According to AM05, TlCuO2 [P63/mmc] has a cell volume per atom of 15.4 Å³ per atom.
At the PET-OMat-S (machine-learned potential) level, Pd2Au8InSn [P-1, No. 2] (ε_biax = -2.25% in the (001) plane) shows a cell volume per atom of 18.1 Å³ per atom.
As measured, PbO2 (Pbcn) has a volume of 13.49 Å³/atom (diffraction). According to DFT (PBEsol), scrutinyite (PbO2) has a cell volume per atom of 13.7 Å³ per atom.
According to r2SCAN meta-GGA, NbGeC2 [P3m1, No. 156] (ε_biax = +1% in the (0001) plane) has a cell volume per atom of 13.3 Å³ per atom.
Experiment gives unstrained SiC (P3m1) a volume of 10.33 Å³/atom (diffraction). According to MEAM (force field), 36H-SiC [P3m1] (-1.5% biaxial strain in the (0001) plane) has a cell volume per atom of 10.1 Å³ per atom.
According to MACE-MPA-0 (machine-learned potential), Ba3Au2Zn2P4 [P-3m1, No. 164] (ε_biax = -2% in the (0001) plane) has a cell volume per atom of 24.1 Å³ per atom.
According to r2SCAN meta-GGA, LiMgNiPb [F-43m, No. 216] has a cell volume per atom of 16.3 Å³ per atom.
At the r2SCAN meta-GGA level, Gd2Sc2O [P4/mmm, No. 123] (under 8 GPa pressure) shows a cell volume per atom of 20.0 Å³ per atom.
As measured, C (R-3m) at ambient pressure has a volume of 8.74 Å³/atom (diffraction). According to vdW-DF3-opt1, rhombohedral graphite (C) (under 2 GPa pressure) has a cell volume per atom of 8.3 Å³ per atom.
When C12H8N4O2 (C2/m) is measured, the volume is 9.90 Å³/atom (173 K, diffraction). At the HSE06+D3(BJ) level, C12H8N4O2 [C2/m, No. 12] shows a cell volume per atom of 9.7 Å³ per atom.
At the vdW-DF-C09 level, KScNb2O6 [I-42m, No. 121] shows a cell volume per atom of 12.0 Å³ per atom.
At the HSE06 hybrid DFT level, Ag2CuAu9 [C2/m, No. 12] (ε_biax = -0.75% in the (100) plane) shows a cell volume per atom of 17.0 Å³ per atom.
According to PET-OMat-S (machine-learned potential), Ba4Rh2AgAuN2 [I4/mmm, No. 139] has a cell volume per atom of 25.9 Å³ per atom.
At the r2SCAN meta-GGA level, Ge2Si5C [P3m1, No. 156] shows a cell volume per atom of 18.1 Å³ per atom.
According to r2SCAN meta-GGA, PbTi2ZrO6 [Fm-3m, No. 225] (under 8 GPa pressure) has a cell volume per atom of 11.4 Å³ per atom.
At the rigid-ion Morse (force field) level, Ba2Sc2O5 [Pbam] (at 6 GPa) shows a cell volume per atom of 14.9 Å³ per atom.